First-principles data

Within DFT (PBEsol), the (0001) surface plane of C40 tantalum disilicide (P6₂22) (4.4 Å film) is found to have a workfunction of 4.43 eV. When TaSi2 (P6222) is measured, the work function is 4.71 eV (298 K).

Within PBE+D3(BJ), silver monoiodide-IV is found to have a calculated smallest direct gap of 1.224 eV. Experiment gives AgI (P63mc) a band gap of 2.8 eV.

Within DFT (PBE), orthorhombic SnSi₂Ge₃ (Imm2) is found to have a lowest Γ-point phonon frequency excluding acoustic modes (imaginary reported as negative) of 64.40 cm-1.

The (001) surface plane of orthorhombic KNaTe (Pnma) (14.1 Å film) was studied in PBE0@PBE, where its calculated smallest direct gap equals 3.193 eV.

Within DFT (PBEsol), indium on the niobium site (site 1 of 4) in trigonal NbSSe (P3m1) (8.33% In) (remark: doubtful) is found to have a N(E) within ~0.4 eV of EF of 0.667 states/eV per atom.

H substituting for F in CrF3 (R-3c) (1 in 24) was studied in mBJ, where its total spin magnetic moment of the cell equals 24 μB and its maximum site-projected spin moment equals 2.778 μB.

The (112̄0) surface plane of hexagonal manganese monoantimonide (P6₃/mmc) (8.0 Å film) was studied in DFT (PBEsol), where its net magnetic moment μ equals 1.60 μ_B/atom.

Within revPBE, the (001) surface plane of cubic elemental lithium (Fm3̄m) (6.5 Å film) is found to have a workfunction of 3.09 eV. When Li (bcc, Im-3m) is measured, the work function is 2.9 eV (polycrystal, field emission).

rhombohedral MgSnAs₂ (R3m) was studied in r2SCAN+D3(BJ), where its N(E) within ~0.4 eV of EF equals 0.071 states/eV per atom.

Within r2SCAN meta-GGA, the (112̄0) surface plane of hexagonal NiCu (P6̄m2) (8.6 Å film) is found to have a N(E) within ~0.2 eV of EF of 0.725 states/eV per atom, an electron spin polarization in an energy window around EF of -58.54 % and a maximum site-projected spin moment of 0.797 μB.

Within DFT (PBEsol), germanium on the silicon site in B20 nickel monosilicide (P2₁3) (12.5% Ge) is found to have an a of 4.495 Å, an average nearest-neighbor distance at the 7-coordinate dopant site of 2.456 Å and a volume change per atom of 1.681 %.

The (10-10) surface of KAgBr2 (P-3m1) (3.7 Å film) was studied in SevenNet-l3i5 (machine-learned potential), where its surface energy γ equals 0.09 J m⁻².

Within PBE0, indium on the lead site (site 3 of 4) in tetragonal Pb₂ZnO₃ (P4mm) (25% In) (remark: doubtful) is found to have a calculated largest energy gap near the Fermi level of 1.043 eV.

Neutral lanthanum on the aluminum site in hexagonal La₂Al₂I (P6₃/mmc) (30-atom cell, from the pure elements) was studied in DFT (PBEsol), where its defect formation enthalpy ΔHf equals 2.57 eV.

Within vdW-DF-cx, a sheet of MoReS2Te2 (Cm) (1 layer) (remark: doubtful: it includes the strain energy of another functional's geometry) is found to have an E_form of -0.21 eV per atom.

Within PET-OMat-S (machine-learned potential), PtNiGeSi (Pmn21) is found to have a compression modulus of 147 GPa.